DFT results

MgHg3STe3 in Amm2, No. 38 | PET-OMat-S (machine-learned potential) | energy of formation: -0.31 eV per atom
zirconium arsenide (Zr2As) in I4/mmm, No. 139, under 4 GPa pressure | r²SCAN | change in volume: -2.886 %
copper tin sulfide (CuSnS3) in R-3, No. 148 | LDA (remark: doubtful: it relaxed to a cell whose proportions differ from the given one's by over 8%) | volume: 19.1 Å³ per atom
KRbMg2Ag2Te4 in C222, No. 21 | PBEsol | shear modulus (Hill average): 9.98 GPa | Young's modulus (Hill average): 26.24 GPa | highest zone-centre vibration of the computed cell: 255.7 cm⁻¹ | energy of mixing from RbMgAgTe2 and KMgAgTe2 in the I-4m2 structure: 0.643 meV/atom | Poisson's ratio (Hill average): 0.314 | longitudinal speed of sound in a polycrystal: 2.733 km/s
intermetallic FeIn3 in P4_2/mnm, No. 136 | HISS (remark: doubtful: a missing or small moment may come from starting with too little spin, or none) | computed band gap: 0.30 eV
GeC2N4 in Pn-3m, No. 224 | PET-MAD-S 1.6+D3(BJ) (machine-learned potential) | energy of formation: 0.22 eV per atom
scheelite scandium orthovanadate, +0.75% isotropic strain within the (001) plane | r²SCAN | volume: 10.5 Å³ per atom [lab value: unstrained ScVO4 (I41/amd): volume = 11.72 Å³/atom (diffraction)]
MgTiCuPt in F-43m | r2SCAN+SOC | energy of formation: -0.56 eV per atom
yttrium scandium aluminum nitride (YScAl2N4) in R3m, No. 160 | PBEsol | shear modulus (Hill average): 134.9 GPa | Young's modulus (Hill average): 333.9 GPa | elastic constant C11: 394.8 GPa | elastic constant C12: 133.7 GPa | elastic constant C13: 93.16 GPa
lanthanum silver fluoride (LaAgF4) in P4/mmm, No. 123 | BLYP | volume: 16.8 Å³ per atom
LaBi2O4Br in P4/mmm, No. 123, under uniaxial strain of +1.6% in the [100] direction, other dimensions fixed | r2SCAN+D3(BJ)-ATM | lowest optical phonon at the zone centre (negative if imaginary): 50.79 cm⁻¹ | mean electronic relative permittivity: 5.506 | long-wavelength refractive index (mean over directions): 2.346
Hg2SnGeP4 in I-4, No. 82 | PBEsol | elastic constant C44: 44.94 GPa | Poisson's ratio (Hill average): 0.292 | longitudinal speed of sound in a polycrystal: 4.279 km/s | transverse speed of sound in a polycrystal: 2.319 km/s | elastic Debye temperature: 268.8 K
LuScAs2O8 in I-4m2 | MACE-MPA-0 (machine-learned potential) | volume: 12.5 Å³ per atom
BaAg2SnS2Se2 in C2, No. 5 | TM | volume: 25.9 Å³ per atom
intermetallic Fe2Co in Cmmm, No. 65 | vdW-DF2 | volume: 12.2 Å³ per atom
Mn4BC in I422, No. 97 | HSE06 (remark: doubtful: the cell and its end members may not have kept one structure) | energy of mixing from Mn2B and Mn2C in the I4/mcm structure: 429.5 meV/atom
magnesium silver aluminum selenide (Mg2AgAlSe4) in I-42m, No. 121, +2.4% isotropic strain within the (001) plane | HSE06 | volume: 25.8 Å³ per atom
strontium aluminum niobate in I4/m, No. 87 | r²SCAN (remark: doubtful) | elastic constant C13: 117.8 GPa | elastic constant C33: 319.5 GPa | elastic constant C44: 128.6 GPa | Poisson's ratio (Hill average): 0.239 | longitudinal speed of sound in a polycrystal: 7.869 km/s | transverse speed of sound in a polycrystal: 4.606 km/s
intermetallic AlSn3Cu2 in Fmm2, No. 42, -1.2% axial strain in the [010] direction | BEEF-vdW | volume: 20.2 Å³ per atom
silver(I) selenate in Fddd, No. 70 | PBEsol (remark: without LO-TO splitting) | top optical phonon: 798 cm⁻¹
intermetallic ScCu4Cd in F-43m, No. 216 | r²SCAN (remark: without LO-TO splitting) | top optical phonon: 304 cm⁻¹
potassium sodium cadmium hydride (KNa2CdH5) in Immm, No. 71 | r2SCAN+D4 | mean electron mass: 0.39 electron masses
intermetallic Y2ErAuZn2 in P-3m1, No. 164 | PET-OMat-S (machine-learned potential) | volume: 22.8 Å³ per atom
Bi3SbO8 in P-1 | r2SCAN+D3(BJ)-ATM (remark: doubtful: it includes the strain energy of another functional's geometry) | energy of formation: -1.34 eV per atom
TaPt2S3TeSe2 in Cm, No. 8 | r2SCAN+D3(BJ) | energy of formation: -0.61 eV per atom
Al3NP2 in P-4m2, No. 115, -1.5% axial strain in the [001] direction | PBEsol | lowest optical phonon at the zone centre (negative if imaginary): 91.33 cm⁻¹ | mean lattice thermal conductivity at 300 K: 25.86 W/(m K) | lattice thermal conductivity across the c axis at 300 K: 30.44 W/(m K) | lattice thermal conductivity along the c axis at 300 K: 16.69 W/(m K) | mean lattice thermal conductivity at 300 K with a single isotope of each element: 25.86 W/(m K)
intermetallic NiAg3In2 in P-3m1, No. 164 | r²SCAN | energy of formation: 0.01 eV per atom
lithium uranium oxide (Li3UO4) in I4/mmm, No. 139, +3% axial strain in the [100] direction | PBEsol+SOC | net moment: 0.10 μB per atom
titanium tantalum cobalt silicide (TiTaCo2Si2) in Amm2, No. 38, -1.2% isotropic strain within the (010) plane | r²SCAN | longest distance from Co to its first shell of neighbours: 2.908 Å | strain normal to the (010) plane: 1.893 %
cadmium metatitanate in Cmc2_1, No. 36 | WC | computed smallest direct gap: 2.155 eV [lab value: CdTiO3 (Pnma): band gap = 2.8 eV (powder, diffuse reflectance)]
Na2HfTeO6 in R-3 | MACE-MPA-0 (machine-learned potential) | energy of formation: -2.24 eV per atom
platinum nickel silicide (PtNi2Si4) in R-3m, No. 166, under 6 GPa pressure | GFN1-xTB (tight binding) | volume: 14.4 Å³ per atom